Calculated properties

Sr2HfTiO6 (No. 87), +1% isotropic strain within the (110) plane; GGA-PBEsol; unit-cell edge length c: 8.130 Å; calculated density: 6.452 g/cm³; mean nearest-neighbour (NN) spacing: 2.103 Å; shortest Sr–neighbor distance in the first coordination shell: 2.607 Å; longest center-to-vertex distance in the Sr coordination polyhedron: 3.119 Å; out-of-plane strain ε⊥ for the (110) orientation: -0.557 %
β-Li2SO4 (P21/c), -0.75% uniaxial strain along [010]; r²SCAN (remark: doubtful); unit-cell edge length c: 8.236 Å; vs expt.: Li2SO4 (P21/c): c = 8.239 Å (diffraction, on the paper's own axes)
Au2CuInBi (No. 156); r²SCAN (remark: doubtful); unit-cell edge length c: 5.865 Å
FeCo3 (No. 123), -1% isotropic strain within the (100) plane; GGA-PBE; unit-cell edge length c: 7.064 Å; calculated density: 8.707 g/cm³; mean nearest-neighbour (NN) spacing: 2.470 Å; shortest Fe–neighbor distance in the first coordination shell: 2.484 Å; longest center-to-vertex distance in the Fe coordination polyhedron: 2.539 Å; out-of-plane strain ε⊥ for the (100) orientation: 0.776 %
Zr5Al2C3 (No. 166), +3% strain applied along the [11-20] axis; r²SCAN; unit-cell edge length c: 51.45 Å; calculated density: 5.378 g/cm³; mean nearest-neighbour (NN) spacing: 2.434 Å; shortest Zr–neighbor distance in the first coordination shell: 2.247 Å; longest center-to-vertex distance in the Zr coordination polyhedron: 2.418 Å; average strain perpendicular to the loading direction: -0.596 %
ordered ZnSe0.8Te0.2 (No. 119), -1% isotropic strain within the (100) plane; GGA-PBE; unit-cell edge length c: 28.75 Å; calculated density: 5.239 g/cm³; mean nearest-neighbour (NN) spacing: 2.497 Å; shortest Te–neighbor distance in the first coordination shell: 2.615 Å; longest center-to-vertex distance in the Te coordination polyhedron: 2.621 Å; out-of-plane strain ε⊥ for the (100) orientation: 0.730 %
MnFe2Si (R-3m), +0.75% biaxial strain in the (11-20) plane; GGA-PBE (remark: doubtful); unit-cell edge length c: 9.770 Å; calculated density: 7.330 g/cm³; mean nearest-neighbour (NN) spacing: 2.409 Å; shortest Mn–neighbor distance in the first coordination shell: 2.415 Å; longest center-to-vertex distance in the Mn coordination polyhedron: 2.444 Å; out-of-plane strain ε⊥ for the (11-20) orientation: -0.488 %
CsPbBr2Cl (No. 123), -0.8% isotropic strain within the (100) plane; r²SCAN; unit-cell edge length c: 5.614 Å; calculated density: 4.492 g/cm³; mean nearest-neighbour (NN) spacing: 3.125 Å; shortest Cl–neighbor distance in the first coordination shell: 2.807 Å; longest center-to-vertex distance in the Cl coordination polyhedron: 2.807 Å; out-of-plane strain ε⊥ for the (100) orientation: 0.225 %
In2NAs (P3m1), -1.5% biaxial strain in the (10-10) plane; GGA-PBEsol; unit-cell edge length c: 6.479 Å; calculated density: 6.308 g/cm³; mean nearest-neighbour (NN) spacing: 2.276 Å; shortest As–neighbor distance in the first coordination shell: 2.526 Å; longest center-to-vertex distance in the As coordination polyhedron: 2.625 Å; out-of-plane strain ε⊥ for the (10-10) orientation: 1.628 %
RhHgPb4 (No. 97), -0.75% strain applied along the [100] axis; r²SCAN; unit-cell edge length c: 5.753 Å; calculated density: 12.34 g/cm³; mean nearest-neighbour (NN) spacing: 3.015 Å; shortest Rh–neighbor distance in the first coordination shell: 2.877 Å; longest center-to-vertex distance in the Rh coordination polyhedron: 3.107 Å; average strain perpendicular to the loading direction: 0.284 %
H3Cu2O3Cl (R-3m), +2.4% biaxial strain in the (10-10) plane; r²SCAN; unit-cell edge length c: 14.08 Å; calculated density: 3.715 g/cm³; mean nearest-neighbour (NN) spacing: 1.326 Å; shortest Cu–neighbor distance in the first coordination shell: 1.932 Å; longest center-to-vertex distance in the Cu coordination polyhedron: 2.455 Å; out-of-plane strain ε⊥ for the (10-10) orientation: -3.644 %; vs expt.: unstrained H3Cu2O3Cl (paratacamite, R-3m): density 3.75 g/cm³ (calculated from X-ray cell); unstrained H3Cu2O3Cl (R-3m): a = 6.827, c = 14.041 Å (diffraction)
Hg2GeSe4 (No. 82), +0.5% isotropic strain within the (100) plane; r²SCAN; unit-cell edge length c: 11.54 Å; calculated density: 6.846 g/cm³; mean nearest-neighbour (NN) spacing: 2.472 Å; shortest Ge–neighbor distance in the first coordination shell: 2.382 Å; longest center-to-vertex distance in the Ge coordination polyhedron: 2.382 Å; out-of-plane strain ε⊥ for the (100) orientation: -0.559 %; vs expt.: unstrained Hg2GeSe4 (low-temperature tetragonal, I-4): a = 5.674, c = 11.249 Å (150 K); unstrained Hg2GeSe4 (tetragonal, low-temperature modification, I-4): density 7.09 g/cm³ (direct experimental density, not X-ray)
Sr2TiRuO6 (I4/m), -3% biaxial strain in the (110) plane; GGA-PBE; unit-cell edge length c: 7.652 Å; calculated density: 5.930 g/cm³; mean nearest-neighbour (NN) spacing: 2.080 Å; shortest O–neighbor distance in the first coordination shell: 1.895 Å; longest center-to-vertex distance in the O coordination polyhedron: 2.013 Å; out-of-plane strain ε⊥ for the (110) orientation: 2.188 %
h-BN (P63/mmc), +2.4% uniaxial strain along [11-20]; rev-vdW-DF2; unit-cell edge length c: 6.555 Å; calculated density: 2.263 g/cm³; mean nearest-neighbour (NN) spacing: 1.449 Å; shortest B–neighbor distance in the first coordination shell: 1.449 Å; longest center-to-vertex distance in the B coordination polyhedron: 1.470 Å; average strain perpendicular to the loading direction: -0.207 %; vs expt.: unstrained BN (graphite-like, P63/mmc): density 2.25 g/cm³ (crystal specific gravity); unstrained BN (hexagonal (layered), P63/mmc): a = 2.504, c = 6.661 Å
Cu2ZnO4 (I41/a), -0.5% biaxial strain in the (110) plane; GGA-PBEsol; unit-cell edge length c: 8.019 Å; calculated density: 5.992 g/cm³; mean nearest-neighbour (NN) spacing: 1.867 Å; shortest Cu–neighbor distance in the first coordination shell: 1.848 Å; longest center-to-vertex distance in the Cu coordination polyhedron: 1.859 Å; out-of-plane strain ε⊥ for the (110) orientation: 0.762 %
ZrTi3Nb2N6 (No. 123), +1.5% strain applied along the [100] axis; r²SCAN; unit-cell edge length c: 13.03 Å; calculated density: 6.654 g/cm³; mean nearest-neighbour (NN) spacing: 2.119 Å; shortest Nb–neighbor distance in the first coordination shell: 2.127 Å; longest center-to-vertex distance in the Nb coordination polyhedron: 2.326 Å; average strain perpendicular to the loading direction: -0.401 %
Cs2AgBiBr6 (P4/mmm), +4.5% uniaxial strain along [100]; GGA-PBEsol; unit-cell edge length c: 11.28 Å; calculated density: 4.776 g/cm³; mean nearest-neighbour (NN) spacing: 2.985 Å; shortest Ag–neighbor distance in the first coordination shell: 2.786 Å; longest center-to-vertex distance in the Ag coordination polyhedron: 2.937 Å; average strain perpendicular to the loading direction: -0.957 %
AgCuSn2 (No. 156); GGA-PBEsol (remark: doubtful); unit-cell edge length c: 15.86 Å
CdHgZn2S4 (No. 156), +1% isotropic strain within the (10-10) plane; GGA-PBEsol; unit-cell edge length c: 13.22 Å; calculated density: 5.350 g/cm³; mean nearest-neighbour (NN) spacing: 2.381 Å; shortest Cd–neighbor distance in the first coordination shell: 2.492 Å; longest center-to-vertex distance in the Cd coordination polyhedron: 2.520 Å; out-of-plane strain ε⊥ for the (10-10) orientation: -1.034 %
Sb2SiO5 (No. 36); GGA-PBE; unit-cell edge length c: 5.403 Å; calculated density: 5.171 g/cm³; mean nearest-neighbour (NN) spacing: 1.831 Å
MgZn3O4 (I-42m), -0.75% biaxial strain in the (100) plane; GGA-PBE; unit-cell edge length c: 9.170 Å; calculated density: 4.809 g/cm³; mean nearest-neighbour (NN) spacing: 1.989 Å; shortest O–neighbor distance in the first coordination shell: 1.981 Å; longest center-to-vertex distance in the O coordination polyhedron: 2.004 Å; out-of-plane strain ε⊥ for the (100) orientation: 1.084 %
Ni2Cu3Al3 (No. 12), +1.5% isotropic strain within the (010) plane; r²SCAN (remark: doubtful); unit-cell edge length c: 6.289 Å; shortest Ni–neighbor distance in the first coordination shell: 2.418 Å; longest center-to-vertex distance in the Ni coordination polyhedron: 2.850 Å
ordered ZnS0.8Se0.2 (No. 160), -2.25% strain applied along the [11-20] axis; GGA-PBE; unit-cell edge length c: 47.93 Å; calculated density: 4.298 g/cm³; mean nearest-neighbour (NN) spacing: 2.362 Å; shortest Zn–neighbor distance in the first coordination shell: 2.346 Å; longest center-to-vertex distance in the Zn coordination polyhedron: 2.481 Å; average strain perpendicular to the loading direction: 0.632 %
wurtzite aluminum arsenide, +3.6% isotropic strain within the (10-10) plane; GGA-PBEsol; unit-cell edge length c: 6.826 Å; calculated density: 3.519 g/cm³; mean nearest-neighbour (NN) spacing: 2.469 Å; shortest Al–neighbor distance in the first coordination shell: 2.469 Å; longest center-to-vertex distance in the Al coordination polyhedron: 2.534 Å; out-of-plane strain ε⊥ for the (10-10) orientation: -2.236 %; vs expt.: unstrained AlAs (cubic, F-43m): density 3.76 g/cm³ (300 K)